Simulation summary

| Compound | Space group | System | expt. | Theory | Remark | Result |
|---|---|---|---|---|---|---|
| vacancy-ordered double perovskite Cs$_2$HfI$_6$ | - | +3% biaxial strain parallel to (110) | - | PET-OMAD-S (machine-learned potential) | - | energy relative to the unstrained cell 4.728 meV/atom; mean in-plane stress, positive in tension 0.536 GPa |
| tetragonal Mg$_2$HfTiO$_6$ | P4/mmm | - | - | r2SCAN meta-GGA | doubtful | hole mass (harmonic mean over directions) 1.585 m_e |
| InS | - | free-standing 2D crystal, uniaxial strain ε$_{yy}$ = -0.75%, y in-plane and ⊥ shortest lattice vector | - | GGA-PBE | - | energy relative to the unstrained cell 0.335 meV/atom; uniaxial stress, positive in tension -0.403 N/m |
| rhombohedral CsTlPtCl$_3$Br$_3$ | R3m | - | - | PET-MAD-S 1.6 (machine-learned potential) | - | formation energy -1.18 eV per atom |
| triclinic Se$_5$S | P1 | [001] axis strained uniaxially by -1% | - | GLLB-SC | doubtful | hole mass (harmonic mean over directions) 0.431 m_e |
| beta-SiC | - | [001] axis strained uniaxially by +1% | - | r2SCAN meta-GGA | - | lowest optical phonon at the zone centre (negative if imaginary) 792.8 cm⁻¹ |
| TiMo2CN2 | P-3m1 | - | - | WC | - | density of states within about 0.2 eV of the Fermi level 0.489 states/eV per atom |
| B2 NiAl | Pm-3m | - | volume 11.96 Å³/atom (diffraction) | PET-OMAD-S (machine-learned potential) | - | volume 11.7 Å³ per atom |
| orthorhombic BaSrZr$_2$O$_6$ | Amm2 | - | - | rigid-ion Morse (force field) | doubtful | volume 14.6 Å³ per atom |
| rock-salt CsCl | Fm-3m | 2 GPa | CsCl (Pm-3m): highest zone-centre phonon 101 cm⁻¹ (film, far-infrared transmission) | LAK | without LO-TO splitting | highest zone-center phonon frequency 139 cm⁻¹ |
| monoclinic ordered Al$_{0.875}$Ga$_{0.125}$As | Pm | - | - | DFT-LDA | - | formation energy -0.45 eV per atom |
| monoclinic TiPtS$_2$Se$_2$ | P2/m | - | - | DFT-LDA | - | volume 19.4 Å³ per atom |
| InGa6AlN8 | Cm | +3% uniaxial strain along [100] | - | PBEsol+D3(BJ) | - | hole mass (harmonic mean over directions) 0.485 m_e |
| orthorhombic SrFePd$_3$C | Pnma | - | - | GGA-PBE | - | largest spin moment on one atom 2.530 μB |
| AuAlS2 | P4/mmm | +1% biaxial strain in the (010) plane | - | GGA-PBEsol | - | density of states within about 0.4 eV of the Fermi level 0.330 states/eV per atom |
| K2Li2AsBr | R3m | - | - | GGA-PBE | - | volume 34.3 Å³ per atom |
| rhombohedral ordered MgS$_{0.2}$Te$_{0.8}$ | R3m | - | - | SevenNet-l3i5 (machine-learned potential) | - | elastic constant C44 11.43 GPa; Poisson's ratio (Hill average) 0.324; longitudinal speed of sound in a polycrystal 3.844 km/s; transverse speed of sound in a polycrystal 1.960 km/s; elastic Debye temperature 205.9 K |
| YLuAl2O6 | I-42m | - | - | GGA-PBEsol | - | density 6.942 g/cm³; mean distance to the nearest neighbour 1.954 Å; lattice constant a 5.174 Å; lattice constant c 7.395 Å; mean distance from the Y site to its 12 nearest neighbours 2.612 Å |
| trigonal Ru$_3$Co$_6$Ni$_5$ | P3m1 | - | - | SevenNet-0 (machine-learned potential) | - | formation energy 0.11 eV per atom |
| monoclinic aluminum chloride (AlCl3) | No. 12 | +1.5% biaxial strain in the (001) plane | - | PBE+D3 | - | calculated band gap 4.97 eV |
| orthorhombic LiCaCu$_4$ | Cmmm | +1% biaxial strain parallel to (100) | - | AM05 | - | calculated band gap 0.00 eV |
| ScGaO3 | P63/mmc | - | - | HSE06 hybrid DFT | - | calculated band gap 4.70 eV |
| rhombohedral Na$_3$SbSeS$_3$ | R3m | -2.25% biaxial strain parallel to (0001) | - | r2SCAN meta-GGA | - | hole mass (harmonic mean over directions) 0.935 m_e; energy relative to the unstrained cell 3.255 meV/atom; mean in-plane stress, positive in tension -1.004 GPa |
| GeSnS2Se2 | - | sheet, +2.4% uniaxial strain along a shortest lattice vector | - | r2SCAN meta-GGA | - | electron affinity 5.69 eV |
| orthorhombic ordered Hf$_{0.25}$Ti$_{0.75}$O$_2$ | Cmmm | +1.5% biaxial strain parallel to (100) | - | GFN1-xTB (tight binding) | - | calculated smallest direct gap 1.443 eV |
| SnZnTe$_2$ | - | free-standing 2D crystal, biaxial strain ε$_∥$ = +3% | - | HSE06@PBE | - | calculated smallest direct gap 1.743 eV |
| tetragonal SnCdO$_2$ | P4mm | - | - | r²SCAN+D3(BJ) | - | volume 16.7 Å³ per atom |
| tetragonal W$_3$Ni$_2$ | I4/mmm | - | - | PW91 | doubtful | density of states within about 0.2 eV of the Fermi level 0.371 states/eV per atom |
| IrZrP2 | P4/nmm | - | - | r2SCAN meta-GGA | without LO-TO splitting | highest zone-center phonon frequency 377 cm⁻¹ |
| D022 TaAl$_3$ | - | - | volume 15.75 Å³/atom (293 K, diffraction) | MACE-MPA-0 (machine-learned potential) | - | volume 15.3 Å³ per atom |
| orthorhombic CaCo$_2$O$_4$ | Cmcm | - | - | PET-OMat-S (machine-learned potential) | - | volume 10.7 Å³ per atom |
| hexagonal Ni$_7$Si$_4$ | P-6m2 | +3% biaxial strain parallel to (0001) | - | GGA-PBEsol | - | volume 11.6 Å³ per atom |